Simulation summary

In experiments on bulk LuVO4 (I41/amd), the band gap is 3.76 eV (optical absorption).
Q: What does DFT-HSE06 give for the (1 1 0) surface of zircon lutetium orthovanadate (5.0 Å film)?
A: The computed Eg^dir is 4.655 eV.